First-principles data

MoW$_3$S$_4$Se$_4$ (space group Pm) by PBE+D3(BJ) → lattice constant a 5.567 Å, length of lattice vector b 3.216 Å, unit cell dimension c 12.47 Å, mass per unit volume 8.117 g/cc, ⟨d$_{NN}$⟩ 2.447 Å, conventional-cell β 90.01 degrees
kesterite ZnCu$_2$GeTe$_4$ by r²SCAN → lattice constant a 6.023 Å, unit cell dimension c 11.99 Å, mass per unit volume 5.921 g/cc, ⟨d$_{NN}$⟩ 2.580 Å, smallest first-neighbour distance of zinc 2.637 Å, longest Zn–neighbour distance in the first coordination sphere 2.637 Å [experimental value: ZnCu2GeTe4 (stannite, I-42m): density 6.067 g/cm³ (300 K, X-ray)]
cubic cesium antimonide, at 2 GPa by GGA-PBEsol → lattice constant a 8.677 Å, mass per unit volume 5.292 g/cc, ⟨d$_{NN}$⟩ 3.757 Å, smallest first-neighbour distance of cesium 3.757 Å, longest Cs–neighbour distance in the first coordination sphere 3.757 Å, change in cell volume -11.69 % [experimental value: Cs3Sb (Fm-3m) at ambient pressure: a = 9.128 Å (powder); Cs3Sb (cubic, Fm-3m) at ambient pressure: density 4.4 g/cm³]
Al$_2$LuYO$_6$ (space group P$\bar{3}$m1) by r²SCAN → lattice constant a 3.414 Å, unit cell dimension c 11.44 Å, mass per unit volume 5.954 g/cc, ⟨d$_{NN}$⟩ 1.927 Å
MnCo$_2$Fe$_3$ (space group P4/mmm), biaxially strained by -3% in the (001) plane by GGA-PBE → lattice constant a 2.746 Å, unit cell dimension c 8.871 Å, mass per unit volume 8.449 g/cc, ⟨d$_{NN}$⟩ 2.437 Å, smallest first-neighbour distance of manganese 2.435 Å, longest Mn–neighbour distance in the first coordination sphere 2.435 Å
SiGe (space group Imm2), -0.8% uniaxial strain along [100] by GGA-PBEsol → lattice constant a 3.891 Å, length of lattice vector b 3.925 Å, unit cell dimension c 27.71 Å, mass per unit volume 3.953 g/cc, ⟨d$_{NN}$⟩ 2.386 Å, smallest first-neighbour distance of germanium 2.391 Å
MoCrO$_6$ (space group Amm2), at 6 GPa by GGA-PBE (remark: doubtful) → lattice constant a 6.921 Å, length of lattice vector b 5.509 Å, unit cell dimension c 5.566 Å, mass per unit volume 3.817 g/cc, ⟨d$_{NN}$⟩ 1.691 Å, Cr-site bond length averaged over the 6 nearest neighbours 1.901 Å
MgSnTa2O8 (space group Amm2) by GGA-PBE → lattice constant a 6.360 Å, length of lattice vector b 5.680 Å, unit cell dimension c 9.383 Å, mass per unit volume 6.200 g/cc, ⟨d$_{NN}$⟩ 1.931 Å, smallest first-neighbour distance of tantalum 1.838 Å